Co-Pb compound Co5Pb (Cmmm) by DFT-PBEsol → net moment 1.09 μB per atom
bismuth ruthenium aluminum oxide Bi2RuAlO6 (R-3), biaxial ε∥ = +1.5%, (0001) plane by revTPSS → net moment 0.10 μB per atom
rhenium molybdenum telluride Re2MoTe6 (C2/m) by rev-vdW-DF2 → density of states within about 0.2 eV of the Fermi level 0.564 states/eV per atom
K2O4PTl (Imm2), biaxial ε∥ = -0.75%, (001) plane by DFT-PBEsol → volume 16.9 Å³ per atom
CdTeSe2 (C2/m) by rev-vdW-DF2 (remark: doubtful) → mean Fermi velocity 4.161 10⁵ m/s
Ni5Al3 (P3m1) by DFT-PBEsol → bulk modulus 158 GPa
barium aluminum zirconium oxide BaAl2ZrO6 (P21/c), external pressure of 2.5 GPa by HSE06@PBE → calculated smallest direct gap 5.798 eV
yttrium ruthenate pyrochlore, -0.5% uniaxial deformation along [001] by PBEsol+DMFT → calculated band gap 0.00 eV
As7In8N (R3), applied [1-100]–[0001] shear of +3% by DFT-r2SCAN → energy relative to the unstrained cell 2.048 meV/atom, shear stress 0.902 GPa
hafnium zirconium palladium antimonide Hf3Zr3PdSb2 (P-62m) by OFR2 → energy of formation -0.64 eV per atom
RbKMnF6 (F-43m), spins parallel by DFT-PBEsol → lattice constant a 8.313 Å, density 3.393 g/cm³, mean distance to the nearest neighbour 2.067 Å
NbTa2W8 (C2/m) by rev-vdW-DF2 → density of states within about 0.4 eV of the Fermi level 0.432 states/eV per atom
lead mercury zinc sulfide Pb3Hg2Zn3S8 (P3m1) by DFT-HSE06 → energy of formation -0.48 eV per atom
FeOSe (P21/c) by DFT-HSE06 → calculated smallest direct gap 3.043 eV
indium gallium sulfide InGaS3 (P61), -4.5% uniaxial deformation along [0001] by DFT-HSE06 → calculated smallest direct gap 3.332 eV, energy relative to the unstrained cell 8.799 meV/atom, uniaxial stress, positive in tension -2.413 GPa [expt.: unstrained InGaS3 (P61): band gap = 2.73 eV (imaging spectroscopic ellipsometry)]
Ru-Pt-Ni compound Ru6PtNi2 (P-3m1), external pressure of 1.5 GPa by TASK → density of states within about 0.2 eV of the Fermi level 1.169 states/eV per atom
KO4Se (P-1) by DFT-PBEsol → static permittivity 5.9
Sr6LiMgIn4 (C2/m), -1.5% uniaxial strain along [100] by DFT-PBEsol → volume 32.6 Å³ per atom
zirconium sulfide Zr5S4 (I4/m), biaxial ε∥ = -0.75%, (001) plane by DFT-r2SCAN → lattice constant a 10.12 Å, lattice constant c 3.576 Å, density 5.294 g/cm³, mean distance to the nearest neighbour 2.652 Å, shortest distance from Zr to its first shell of neighbours 2.645 Å, longest distance from Zr to its first shell of neighbours 3.008 Å
magnesium gold tin sulfide MgAu2SnS4 (I-42m) by DFT-r2SCAN → density 5.898 g/cm³, mean distance to the nearest neighbour 2.457 Å, lattice constant a 5.712 Å, lattice constant c 11.48 Å, mean distance from the Au site to its 4 nearest neighbours 2.501 Å
wurtzite mercury telluride (P63mc), constrained to the CdTe lattice by DFT-PBEsol → elastic constant C44 11.35 GPa, Poisson's ratio (Hill average) 0.362, longitudinal speed of sound in a polycrystal 2.790 km/s, transverse speed of sound in a polycrystal 1.296 km/s, elastic Debye temperature 133.8 K [expt.: unstrained HgTe (F-43m): Poisson's ratio = 0.344 (isotropic average of measured elastic constants), longitudinal speed of sound = 2.76 km/s (298 K); unstrained HgTe (zinc blende, F-43m): Debye temperature = 142 K (from elastic constants)]
BiGa4P3 (I-42m) by GFN1-xTB (tight binding) → shear modulus (Hill average) 28.19 GPa, Young's modulus (Hill average) 72.63 GPa, elastic constant C11 84.05 GPa, elastic constant C12 44.11 GPa, elastic constant C13 43.35 GPa, elastic constant C33 84.54 GPa
NbCo2 (C2/m) by PET-OMat-S (machine-learned potential) → bulk modulus 206 GPa
Co8Pt (I4/mmm), on the lattice of Co8Ni by MACE-MPA-0 (machine-learned potential) → shear modulus (Hill average) 136.8 GPa, Young's modulus (Hill average) 357.0 GPa, elastic constant C11 518.9 GPa, elastic constant C12 159.5 GPa, elastic constant C13 243.2 GPa, elastic constant C33 421.3 GPa